Simulation summary

When K2NaLiTe2 (P-4m2) is calculated with PBEsol, the mean electronic relative permittivity is 4.446, the long-wavelength refractive index (mean over directions) is 2.108 and the birefringence (extraordinary less ordinary index) is -0.044.

We ran HSE12s on SrPdAg4 (P-6m2) and found that its density of states within about 0.2 eV of the Fermi level is 0.272 states/eV per atom.

When FeGa2Te4 (P-42m) (uniaxial [001] strain of -3.6%, laterally clamped) is calculated with r²SCAN (remark: not the ground state; without LO-TO splitting), the highest zone-center phonon is 231 cm⁻¹.

We ran HSE06 on AlB2As3 (I-4m2) (at 7.5 GPa) and found that its calculated smallest direct gap is 1.366 eV.

We ran PBEsol on Cs2PbBrI3 (Immm) and found that its electron effective mass is 0.20 electron masses.

We ran r2SCAN+SOC on AlTe (Fm-3m) (keeping the GaTe lattice) and found that its density of states within about 0.2 eV of the Fermi level is 0.440 states/eV per atom.

We ran PET-OMat-S (machine-learned potential) on EuMnSbF (Pmmn) (remark: doubtful: it relaxed to a cell whose proportions differ from the given one's by over 8%) and found that its volume is 23.0 Å³ per atom. In the lab, EuMnSbF (P4/nmm) shows a volume of 21.93 Å³/atom (293 K, diffraction).

We ran LDA on SrCu4As2 (R-3m) and found that its density of states within about 0.2 eV of the Fermi level is 0.244 states/eV per atom.

We ran r²SCAN on ordered Si0.5Ge0.25Sn0.25 (P3m1) (at a pressure of 0.5 GPa) and found that its lattice constant a is 4.046 Å, its lattice constant c is 6.746 Å, its density is 4.298 g/cm³, its mean distance to the nearest neighbour is 2.449 Å, its shortest distance from Ge to its first shell of neighbours is 2.399 Å and its longest distance from Ge to its first shell of neighbours is 2.556 Å.

We ran HSE06 on CaCu2SiAs (I4mm) and found that its lowest optical phonon at the zone centre (negative if imaginary) is 84.85 cm⁻¹.

We ran r2SCAN+D3(BJ) on Hf6Te3Se (Amm2) and found that its mean distance from Se to its 5 nearest neighbours is 2.765 Å.

When Na4AgCl5 (R-3m) is calculated with SevenNet-l3i5 (machine-learned potential), the lowest optical phonon at the zone centre (negative if imaginary) is 38.68 cm⁻¹.

When ordered Al1.5Ga0.5PN (I4/mmm) is calculated with PBEsol, the formation energy is -0.14 eV per atom.

When RbNaAg2Te2 (P-3m1) is calculated with HSE06, the calculated band gap is 1.27 eV.

We ran LDA on trigonal BaSi2 (P-3m1) (at 2 GPa) (remark: doubtful) and found that its mean Fermi velocity is 5.860 10⁵ m/s.

We ran optPBE-vdW on Ta2P3 (P-6m2) and found that its density of states within about 0.2 eV of the Fermi level is 0.662 states/eV per atom, its shear modulus (Hill average) is 76.92 GPa, its Young's modulus (Hill average) is 195.3 GPa, its elastic constant C11 is 194.6 GPa, its elastic constant C12 is 57.75 GPa and its elastic constant C13 is 132.8 GPa.